DFT results

- strontium magnesium manganese oxide SrMgMnO₃ (#44): r2SCAN+U heat of formation -2.6 eV per atom
- Ti₂WRe intermetallic (#225), (221) facet: DFT (PBEsol) E_vac − EF 4.2 eV
- GeMoN₄ (#160): HSE06 with spin-orbit coupling where it matters, averaged at 300 K, over all directions avg. mh* at the HSE06 level 0.58 m₀
- K2LiVO4 (C2/m): DFT (r2SCAN) volume 15 Å³ per atom [lab value: volume 15.24 Å³/atom (diffraction)]
- TaFeBiNaO₆ (#146): r2SCAN+U bulk modulus B0 119 GPa
- TaNbMo₂ intermetallic (#225): DFT (r2SCAN) heat of formation -0.2 eV per atom
- C40 MoSi₂, (11-21) facet: DFT (r2SCAN) E_vac − EF 4.5 eV [lab value: MoSi2 (I4/mmm): work function 4.5 eV (approximate mid-value of reported values)]
- scandium gallium silicide Sc₂GaSi (#11): DFT (r2SCAN) ρph(300 K) along the most conductive axis 13.20 micro-ohm cm
- calcium yttrium carbide CaYC₂ (#8): a learned potential, on a structure that the potential relaxed and DFT didn't MLIP-relaxed volume (no DFT relaxation) 20.21 Å³ per atom, formation energy from a machine-learning potential on its own relaxed structure without DFT relaxation -0.153 eV per atom, MLP-predicted formation energy with respect to competing phases for a structure relaxed by the MLP only, without DFT 192 meV atom⁻¹
- Cs2Ni2Mo3O12 (P213), temperature: 300: r2SCAN+U (remark: without scattering by spins) lattice thermal conductivity along the most conductive direction at 300 K (BTE, r2SCAN+U) 0.89 W/(m·K), average lattice thermal conductivity of the isotopically pure crystal at 300 K (BTE, r2SCAN+U) 0.89 W/(m·K), BTE-calculated LTC along the a axis at 300 K using r2SCAN+U 0.89 W/(m·K), b-axis κL at 300 K from the phonon BTE with r2SCAN+U 0.89 W/(m·K), c-axis lattice thermal conductivity at 300 K from the Boltzmann transport equation with r2SCAN+U 0.89 W/(m·K)
- RuSn₃In₃Si₂AsO₈ (#160): r2SCAN, on the structure from r2SCANh, of the electrons alone, at long wavelengths refractive index from the r2SCAN meta-GGA 2.806, optical birefringence from the r2SCAN functional 0.019
- lutetium hafnium nitride LuHfN₂ (#123), spin-orbit: if heavy: the Boltzmann equation for a metal (r2SCAN, scaled by Ziman's formula, with PBEsol's spin-orbit correction) ρph(77 K) from Ziman's formula (r2SCAN, with any SOC correction) 1.52 micro-ohm cm
- VBO4 (P21): DFT (r2SCAN) theoretical min. direct gap 3.43 eV
- Ta₁₃Nb₂ intermetallic (#136), (211) facet: DFT (r2SCAN) γ_surf 2.8 J/m^2
- PdSeS (#19), carriers: electrons: HSE06 with spin-orbit coupling where it matters, at 300 K n-type DOS effective mass md* at the HSE06 level 1.09 m₀
- Cu₂AgPSe₄ (#82), (110) facet: DFT (r2SCAN) γ_surf 0.4 J/m^2